First-principles data

At the rSCAN level, trigonal Pd2Au7Sn3 [P3m1] (remark: doubtful: it includes the strain energy of another functional's geometry) shows an energy of formation of -0.09 eV/atom.
According to PET-MAD-S 1.6 (machine-learned potential), rhombohedral NaAlSSe [R3m] (cell parameters taken from AgAlSSe) has a lowest optical phonon at the zone centre (negative if imaginary) of 48.88 cm⁻¹.
At the DFT-PBEsol level, LiInO2 [I41/amd] (+2% uniaxial strain along [001]) shows a lattice constant a of 4.316 Å, a lattice constant c of 9.470 Å, a density of 5.790 g/cm³, a mean distance to the nearest neighbour of 2.165 Å, a shortest distance from O to its first shell of neighbours of 2.165 Å and a longest distance from O to its first shell of neighbours of 2.189 Å. When unstrained LiInO2 (tetragonal, α-LiFeO2 type, I41/amd) is measured, a = 4.316, c = 9.347 Å (X-ray diffraction).
According to DFT-PBEsol, In2GaAlS6 [P-6m2] has a hole mass (harmonic mean over directions) of 0.799 m_e.
At the DFT-PBE level, monoclinic TiNbGe2Si2 [C2] (+1.5% [100]/[010] shear strain) shows a density of states within about 0.2 eV of the Fermi level of 0.295 states/eV per atom, an energy relative to the unstrained cell of 1.067 meV/atom and a shear stress of 1.506 GPa.
According to DFT-PBE, tetragonal YPt2Si2 [P4/nmm] has an energy of formation of -1.09 eV/atom.
According to DFT-r2SCAN, rhombohedral Zn3InAlO6 [R3m] (under biaxial strain of +2% in the (0001) plane) has a calculated band gap of 1.72 eV.
At the PET-MAD-S 1.6 (machine-learned potential) level, TiTaN2 [P3m1] (+1.6% biaxial strain in the (0001) plane) shows a volume of 12.6 Å³/atom.
According to r²SCAN+rVV10, trigonal MnFeTe2 [P-3m1] ((0001) plane strained biaxially by +1%, remaining dimensions unchanged) has a density of states within about 0.2 eV of the Fermi level of 0.333 states/eV per atom, a spin polarisation near the Fermi level of 68.04 % and a largest spin moment on one atom of 3.910 μB.
According to DFT-PBEsol, monoclinic ScYTa2O8 [C2] has an energy of formation of -3.27 eV/atom.
According to DFT-PBE, a sheet of HfSnSiGeTe8 (remark: doubtful) has an electron affinity of 4.64 eV.
At the DFT-PBEsol level, hexagonal PdNiSi [P-62m] ([0001] axis strained uniaxially by +1.5%) shows a mean transverse strain of -0.671 %.
According to r²SCAN+rVV10, monoclinic Zr8C3N5 [C2/m] (C2/m site ordering, fraction of unlike pairs = 29%) has a density of states within about 0.4 eV of the Fermi level of 0.267 states/eV per atom and an energy relative to the Cm order of 10.98 meV/atom.
At the HSE06@PBE level, orthorhombic MgZnO2 [Pmc21] (+4.5% [001]/[100] shear strain) shows a calculated smallest direct gap of 3.796 eV. Measurements on MgZnO2 (alloy, P63mc) find a band gap of 4.5 eV (film).
At the DFT-r2SCAN level, monoclinic La4Y2O9 [C2/m] (under biaxial strain of -1.5% in the (001) plane) shows a hole mass (harmonic mean over directions) of 1.752 m_e, an energy relative to the unstrained cell of 5.810 meV/atom and a mean in-plane stress, positive in tension of -3.871 GPa.
At the vdW-DF level, monoclinic LiV2O4 [P21/m] shows a volume of 11.5 Å³/atom. In experiments on LiV2O4 (Fd-3m), the volume is 10.00 Å³/atom (295 K, diffraction).